| crystal | symmetry | system | theory | remark | result | experiment |
|---|---|---|---|---|---|---|
| monoclinic H4SnP2F2 | No. 12 | -3% biaxial strain in (001), no Poisson relaxation | rVV10 | without LO-TO splitting | highest phonon wavenumber at q = 0 (without LO–TO splitting) 2418 1/cm | - |
| ZnO | - | - | r²SCAN | - | cell volume per atom 11.8 A^3/atom | volume 11.90 Å³/atom (293 K, diffraction) |